Simulation summary

According to r2SCAN meta-GGA, tetragonal As2 Ba1 O1 Ti2 [P4/mmm, no. 123] has a computed bandgap of 0.0 eV.
At the r2SCAN+rVV10 level, ScSbS3 [Pnma] shows a cell volume per atom of 23 Å3/atom.
As measured, CdSe (hexagonal, P63mc) has a thermal conductivity of 6.9 W/(m K) (single crystal, along c, undoped). As measured, CdSe (hexagonal, point group 6mm, P63mc) has a thermal conductivity of 6.2 W/(m K) (single crystal, in the basal plane, 293 K). According to r2SCAN+rVV10, zinc-blende CdSe [F-43m] has a BTE-calculated LTC along the a axis at 300 K using r2SCAN of 7.13 W/m-K, a BTE-calculated b-direction phonon thermal conductivity κ<sub>ph</sub> at 300 K in r2SCAN of 7.13 W/m-K, a lattice thermal conductivity along the c axis at 300 K (BTE, r2SCAN) of 7.13 W/m-K, a phonon mean free path at 50% cumulative lattice thermal conductivity at 300 K (BTE, r2SCAN) of 152.2 nm, an isotopically pure average lattice thermal conductivity at 300 K (r2SCAN, BTE) of 7.37 W/m-K and a four-phonon contribution to the total scattering rate of heat-carrying phonons at 300 K (BTE, r2SCAN) of 41.6 %.
According to r2SCAN, harmonic, AgZnInTe3 [Cm] has a single-axis r.m.s. atomic displacement √⟨u²⟩ of In at T = 298 K (r2SCAN meta-GGA) of 0.1301 Å.
According to PBEsol, with HSE06's band energies, Ga1 P1 (carriers: holes) has a mobility of holes along the most favourable axis, computed using full matrix elements of 260 cm²/Vs, a p-type weighted mobility μ<sub>p</sub>(m<sub>d</sub>*/m<sub>0</sub>)^(3/2) of 210 cm²/Vs, a hole momentum relaxation time of 73 fs, a p-type Seebeck coefficient magnitude predicted by that model for 10¹⁸ carriers/cm³ of 430 uV/K, a ρ<sub>acoustic</sub>/ρ<sub>total</sub> for holes, to the nearest 5% of 30 % and a HSE06 valence-band density-of-states mass of 0.87 mₑ.
According to r2SCAN+rVV10, tetragonal ordered Mg<sub>0.5</sub>Cd<sub>0.5</sub>SnAs<sub>2</sub> [I-4, no. 82] has an elastic shear modulus of 25 GPa and a Young's modulus of 65 GPa.
According to r2SCAN meta-GGA, CsGaS<sub>2</sub>-mC16 has an enthalpy of formation of -1.3 eV/atom.
According to HSE06 hybrid DFT, rhombohedral O14 Sn1 Ti3 Y4 [R-3m, no. 166] has a computed smallest direct band-gap energy E<sub>g</sub>,dir of 4.86 eV, a computed SOC-corrected band gap of 4.82 eV, a density ρ of 5.36 g/cm3 and an energy relative to competing phases of 6 meV/atom.
At the r2SCAN meta-GGA level, Ag2MgSnTe4 [I-42m] shows a cell volume per atom of 34 Å3/atom.
At the HSE06, intrinsic part, bands filled at 300 K level, trigonal As3 Se2 Te1 [P-3m1, no. 164] shows a HSE06 SHC of 55 ħ/e S/cm and a HSE06 intrinsic SHC for a spin current polarized along its flow direction of 28 ħ/e S/cm.
At the HSE06 hybrid DFT level, tetragonal Br1 K1 O4 [I4<sub>1</sub>/a, no. 88] shows a static ε<sub>r</sub> of 6.
According to r2SCAN meta-GGA, the (11-21) surface plane of hexagonal Ag2 Ba1 Zn3 [P6/mmm, no. 191] has a work function Φ of 2.9 eV.
When Sr5In3 (I4/mcm) is measured, the volume is 39.25 Å³/atom (diffraction). At the r2SCAN meta-GGA level, Sr5In3 [I4/mcm] shows a cell volume per atom of 40 Å3/atom.
At the r2SCAN meta-GGA level, hexagonal Cu3 Si1 [P6<sub>3</sub>/mmc, no. 194] shows an elastic shear modulus of 62 GPa and a Young's modulus of 166 GPa.
According to Boltzmann equation in the hybrid HSE06, orthorhombic Ga1 P3 Sr3 [Cmce, no. 64] (temperature: 300) has an average κ<sub>L</sub> at 300 K (HSE06, BTE) of 2.23 W/m-K, a smallest eigenvalue of κ<sub>lat</sub> (HSE06, phonon BTE, T = 300 K) of 1.99 W/m-K, a ratio of largest to smallest principal lattice thermal conductivity at 300 K from the phonon Boltzmann equation at the HSE06 level of 1.25, a phonon ⟨Γ/ω⟩ at 300 K (HSE06, BTE) of 2.31 % and an off-diagonal fraction κ<sub>OD</sub>/κ<sub>L</sub> at 300 K from phonon Boltzmann transport at the HSE06 level of 10.68 %.
At the r2SCAN+rVV10 level, tetragonal ordered Mg<sub>0.5</sub>Cd<sub>0.5</sub>Se [P-4m2, no. 115] shows a piezoelectric d coefficient for hydrostatic loading of 0.0 pC/N, a highest piezoelectric charge constant in shear of 10.7 pC/N, a maximum thickness-shear mode (TSM) coupling k² of 3.3 % and a clamped-film sensing figure of merit of 3.7 GV/m.
According to r2SCAN+rVV10, triclinic Bi1 Cu1 O8 W2 [P-1, no. 2] has an elastic shear modulus of 46 GPa and a Young's modulus of 119 GPa.
According to Boltzmann equation in r2SCAN+U, cubic O4 Ti1 V2 [Fd-3m, no. 227] (remark: without scattering by spins) has a ratio of κ<sub>ph</sub> along the most conductive direction to that along the least conductive (300 K, Boltzmann equation, r²SCAN+U) of 1.00, a κ<sub>lat</sub> along the lowest-conductivity axis (T = 300 K, BTE, r²SCAN+U) of 29.79 W/m-K, an average lattice thermal conductivity at 300 K from the Boltzmann transport equation with r2SCAN+U of 29.79 W/m-K and a κ<sub>l</sub>,avg at T = 300 K and grain size d = 50 nm from r²SCAN+U of 11.8 W/m-K.
At the r2SCAN+rVV10 level, the (11-26) surface plane of rhombohedral Ge2 Te3 [R-3m, no. 166] shows a work function Φ of 4.9 eV.
At the r2SCAN+U level, triclinic Fe13 O15 [P-1, no. 2] shows an elastic shear modulus of 67 GPa and a Young's modulus of 175 GPa.
According to r2SCAN with independent particles and HSE06's gap, where absorption reaches 1 per μm, tetragonal Mg1 Mn1 Te2 [P-4m2, no. 115] (gap: HSE06, wavelength: 589, thickness: 200) has a threshold energy hν for an absorption coefficient of 1 per micron of 3.30 eV.
At the r2SCAN meta-GGA level, cubic V7 W1 [Im-3m, no. 229] shows an a* minus b* in the CIE L*a*b* colour space of -4.8.
At the r2SCAN+rVV10 level, orthorhombic Au1 Cu5 [Cmmm, no. 65] shows a net spin moment of 0.0 Bohr magnetons per atom.
According to r2SCAN meta-GGA, the (110) surface plane of tetragonal Nb3 P1 [I-4, no. 82] has a work function Φ of 3.5 eV.
According to r2SCAN+rVV10, the (11-20) surface plane of trigonal S1 Se1 Sn1 [P3m1, no. 156] has a γ<sub>surf</sub> of 0.6 J/m2.
At the strained cells' stresses (r2SCAN+rVV10) level, monoclinic Cs1 Ga1 Se3 [P2<sub>1</sub>/c, no. 14] shows a P-wave modulus (AMSET input) of 25 GPa.
According to Meep, on r2SCAN, tetragonal Al1 Fe1 O3 P1 Sr2 [P4/nmm, no. 129] has a contrast for dense lines and spaces on the mask of 100 % and a mask ΔBF between two pitches of 12.3 nm.
According to HSE06 hybrid DFT, Mn3WO6 [R-3] has a computed smallest direct band-gap energy E<sub>g</sub>,dir of 2.75 eV and a computed SOC-corrected band gap of 2.67 eV.
According to r2SCAN+rVV10, triclinic Hf3 O8 Sn1 [P1, no. 1] has a cell volume per atom of 12 Å3/atom.
According to r2SCAN meta-GGA, hexagonal Fe1 La6 Sn2 [P-62m, no. 189] (wavelength: 633, thickness: 10) has an imaginary part of the interband dielectric function averaged over 800–2500 nm of 35.2.
According to r2SCAN+rVV10, orthorhombic Cd1 Ge1 N2 [Pna2<sub>1</sub>, no. 33] has a net spin moment of 0.0 Bohr magnetons per atom.
According to r2SCAN meta-GGA, the (10-12) surface plane of trigonal C1 Ge1 Ti1 V1 [P-3m1, no. 164] has a work function Φ of 3.5 eV.